{"formula": "FeSbO₄ (iron(III) antimonate)", "sg": "#109", "case": "+1.2% biaxial strain in the (001) plane", "xc": "HSE06", "magnetization M [Bohr magnetons per atom]": 0.00}
{"formula": "Cs2OsCl2Br4", "sg": "I4/mmm", "xc": "v2-sregTM", "magnetization M [Bohr magnetons per atom]": 0.22}
{"formula": "Ca1 Fe1 O6 Sb2", "sg": "#146", "case": "on the lattice of CaFeBi2O6", "xc": "r2SCAN", "magnetization M [Bohr magnetons per atom]": 0.40}
{"formula": "Mn2 Ni1 W1", "sg": "#123", "xc": "LDA", "magnetization M [Bohr magnetons per atom]": 0.17}
{"formula": "CuAu-type NiPt", "case": "+4.5% shear strain between [001] and [100]", "experimental value": "unstrained NiPt (disordered, Fm-3m): saturation moment per atom 0.25 μB (disordered, vibrating sample magnetometer)", "xc": "r²SCAN+SOC", "magnetization M [Bohr magnetons per atom]": 0.60}
{"formula": "Ba1 O6 Ru2 Sr1", "sg": "#44", "case": "+1.5% uniaxial strain along [001]", "xc": "HSE06", "magnetization M [Bohr magnetons per atom]": 0.40}
{"formula": "MnCo2Al", "sg": "P4/mmm", "experimental value": "MnCo2Al (Fm-3m): net moment 1 μB/atom (at 4.2 K, by magnetometry, on a polycrystal)", "xc": "PBEsol+SOC", "magnetization M [Bohr magnetons per atom]": 1.01}
{"formula": "Ca1 Ge2 Ir1 Mn1", "sg": "#119", "xc": "PBEsol+SOC", "magnetization M [Bohr magnetons per atom]": 0.51}